First-principles data

Within PBEsol, NbMo (Pm-3m) is found to have a bulk modulus B of 234 GPa. Within PBEsol, Cu6AuPd (Fm-3m) is found to have a bulk modulus B of 174 GPa. Within PBEsol, B1 BaS is found to have a bulk modulus B of 47 GPa. In the lab, BaS (Fm-3m) shows a bulk modulus of 39.42 GPa (powder). wurtzite ZnO (P63mc) (at 8 GPa) was studied in PBEsol, where its bulk modulus B equals 182 GPa. Experiment gives ZnO (hexagonal, P63mc) at ambient pressure a bulk modulus of 143 GPa (polycrystal, 293 K).